## Sn₃Np (No. 123)
HISS results
net magnetic moment μ: 0.00 Bohr magnetons per atom

## CoPb₂SbO₆ (No. 225)
GGA-PBEsol results
remark: doubtful: the cells may be in different spin or electronic states, so their differences needn't come from the stated change
net magnetic moment μ: 0.35 Bohr magnetons per atom

## SnMoTe₄ (No. 36), keeping the ZrSnTe₄ lattice
HSE results
net magnetic moment μ: 0.30 Bohr magnetons per atom

## In₂CoFe₄ (No. 166), uniaxial strain ε = -0.75% along [0001]
r²SCAN results
net magnetic moment μ: 1.63 Bohr magnetons per atom

## Sn₄Mn₄YGd₂ (No. 71)
GGA-PBEsol results
remark: not the ground state
net magnetic moment μ: 2.43 Bohr magnetons per atom

## MnFe2Ni8 (C2/m)
GGA-PBEsol results
net magnetic moment μ: 1.21 Bohr magnetons per atom

## Co₂LaAs₂ (No. 139)
r²SCAN results
net magnetic moment μ: 0.39 Bohr magnetons per atom
expt.: net moment = 0.176 μB/atom (with 1.98 Co atoms per formula unit, at 10 K, from the magnetisation in a field, on a polycrystal)

## RhSeSO₈ (No. 8), P = 8 GPa
vdW-DF-C09 results
net magnetic moment μ: 0.09 Bohr magnetons per atom

## Co₆FeHf₂ (No. 12), (010) in-plane biaxial strain of +3%, no out-of-plane cell relaxation
GGA-PBEsol results
net magnetic moment μ: 0.94 Bohr magnetons per atom

## MnLaNP (No. 129)
DFT-LDA results
net magnetic moment μ: 0.09 Bohr magnetons per atom

## UO₂Br (No. 63), uniaxial strain ε = +2.4% along [100]
DFT-LDA results
net magnetic moment μ: 0.25 Bohr magnetons per atom

## CrTi₂Zr₂N₅ (No. 8), 120° spiral magnetic order
GGA-PBEsol results
net magnetic moment μ: 0.00 Bohr magnetons per atom

## AlMn₄C₂As (No. 187), FM state
PBEsol+SOC results
net magnetic moment μ: 0.87 Bohr magnetons per atom

## FeAu (R-3m), spins ferromagnetic
r²SCAN results
net magnetic moment μ: 1.52 Bohr magnetons per atom

## Fe₂USi₂ (No. 139)
TM results
net magnetic moment μ: 0.23 Bohr magnetons per atom

## MnSe (No. 194)
WC results
remark: not the ground state
net magnetic moment μ: 1.92 Bohr magnetons per atom